GaIn2P3 [P3m1] by PBEsol => theoretical smallest direct gap 0.534 eV
rock-salt SrS [Fm$\bar{3}$m, #225], -1% [001] uniaxial strain by optB86b-vdW => theoretical smallest direct gap 2.859 eV; vs observed: unstrained SrS (NaCl structure, Fm-3m): smallest direct gap = 4.83 eV (2 K, at X)
fluorite-type AuIn$_{2}$, -3% biaxial strain parallel to (001), zero out-of-plane strain by PBEsol => density of states within about 0.2 eV of the Fermi level 0.314 states/eV per atom, mean Fermi velocity 11.92 10⁵ m/s, Drude plasma energy (mean over directions) 7.709 eV, Drude plasma energy (in the basal plane) 7.599 eV, Drude plasma energy (along c) 7.923 eV, resistivity times mean free path, ρλ (mean over directions) 10.79 10⁻¹⁶ Ω m²
rhombohedral CaSnN₂ [R-3m, #166] by r2SCAN => theoretical smallest direct gap 1.385 eV
Li2Se [Fm-3m], on the lattice of Li2S by LDA+SOC => hole mass (harmonic mean over directions) 0.482 m_e
AlB2-type HfB$_{2}$ by PBEsol => elastic constant C33 470.8 GPa, elastic constant C44 275.9 GPa, highest zone-centre vibration of the computed cell 819.4 cm⁻¹, Poisson's ratio (Hill average) 0.138, longitudinal speed of sound in a polycrystal 7.284 km/s, transverse speed of sound in a polycrystal 4.719 km/s; vs observed: Poisson's ratio = 0.12 (AlB2 type)
1T-SnS$_{2}$ by GW (G₀W₀@PBE) => theoretical smallest direct gap 2.470 eV; vs observed: smallest direct gap = 2.88 eV (CdI2 type, single crystal, forbidden direct transitions, optical absorption)
diamond-cubic Ge [Fd$\bar{3}$m, #227], +0.75% (001) biaxial strain by MACE-MPA-0 (machine-learned potential) => energy relative to the unstrained cell 0.948 meV/atom, mean in-plane stress, positive in tension 0.858 GPa
BaMg$_{2}$Bi$_{2}$ [P$\bar{3}$m1, #164] by HSE06@PBE => theoretical band gap 1.21 eV
K$_{3}$AuO [Pm$\bar{3}$m, #221] by PBEsol (remark: without LO-TO splitting) => highest zone-center phonon frequency 241 cm-1
alpha-BeSO$_{4}$ by SCAN => volume 11.5 Å³/atom; vs observed: volume = 11.59 Å³/atom (diffraction)
zinc-blende AlP [F$\bar{4}$3m, #216], 1.5 GPa by PBEsol => Poisson's ratio (Hill average) 0.288, longitudinal speed of sound in a polycrystal 8.022 km/s, transverse speed of sound in a polycrystal 4.380 km/s, elastic Debye temperature 534.8 K; vs observed: AlP (F-43m) at ambient pressure: Debye temperature = 687 K (300 K)
Heusler TaRu2Ga [Fm-3m] by PBEsol => Poisson's ratio (Hill average) 0.291, longitudinal speed of sound in a polycrystal 5.786 km/s, transverse speed of sound in a polycrystal 3.140 km/s, elastic Debye temperature 428.9 K
CaCd$_{2}$ [P6/mmm, #191] by r2SCAN+SOC => volume 25.8 Å³/atom
ZnSiN2 [P3m1], at 4.5 GPa by PET-OMAD-S+D3(BJ) (machine-learned potential) => volume 10.0 Å³/atom
CdZnSSe [P3m1, #156] by PBEsol => density 5.104 g/cm³, mean distance to the nearest neighbour 2.441 Å, lattice constant a 4.015 Å, lattice constant c 6.730 Å, mean distance from the Cd site to its 4 nearest neighbours 2.562 Å